DFT results

MgAu4Sb2 in P42/mnm by DFT (PBEsol) => mean atomic volume 21.3 A^3/atom
Ta2In in I4/mmm by DFT (r2SCAN) => mean atomic volume 19.1 A^3/atom
C18H10Se4 in P-1 by HSE06+D3(BJ) => mean atomic volume 12.1 A^3/atom
C₁₂H₆Se₆ in C2/c by BEEF-vdW => mean atomic volume 17.4 A^3/atom; vs experiment: volume = 16.01 Å³/atom (295 K, diffraction)
TaMoAuAl5 in Pmm2 by DFT (r2SCAN) => mean atomic volume 15.5 A^3/atom
thoreaulite (SnTa₂O₆), uniaxial strain ∥ [010]: +1% by hybrid DFT (HSE06) => mean atomic volume 13.0 A^3/atom; vs experiment: unstrained SnTa2O6 (Cc): volume = 12.85 Å³/atom (diffraction)
niobium disulfide (NbS₂) in P6₃mc by DFT (LDA) => mean atomic volume 18.1 A^3/atom
CdPdSr₂ in P4/mmm by hybrid DFT (HSE06) => mean atomic volume 29.7 A^3/atom
Ni2CuSn in Fm-3m by HSEsol => mean atomic volume 12.6 A^3/atom; vs experiment: volume = 13.05 Å³/atom (diffraction)
RhCo2Ru2Al5 in P4/mmm by hybrid DFT (HSE06) => mean atomic volume 12.4 A^3/atom
TaTiSi3C5 in Cm by DFT (r2SCAN) => mean atomic volume 11.6 A^3/atom
NiIrCoTa in Pmmm by DFT (PBEsol) => mean atomic volume 12.8 A^3/atom
Cr₇V in P4/mmm by hybrid DFT (HSE06) => mean atomic volume 11.3 A^3/atom
Ga₂SrAsPO₇ in R3 by DFT (PBEsol) => mean atomic volume 15.9 A^3/atom
ordered SnTaTe₀.₂₅Se₀.₇₅ in I4mm, +1% isotropic strain within the (001) plane by HSE06+D3(BJ) => mean atomic volume 21.8 A^3/atom
NiY₅Se₄ in I4/m by MACE-MPA-0 (machine-learned potential) => mean atomic volume 24.2 A^3/atom